LaCrO3 (Pnma): theory against experiment

Bulk modulus: calculated: r2SCAN+rVV10 192 GPa; r2SCAN 186 GPa; r2SCAN+U 185 GPa | lab: 188 GPa (high-pressure neutron powder diffraction at room temperature)
Curie-Weiss temperature: calculated: r2SCAN -331 K | lab: -430 K (orthorhombic distorted perovskite, magnetic susceptibility); -576 K (perovskite); -600 K (very approximate, Curie-Weiss law poorly obeyed)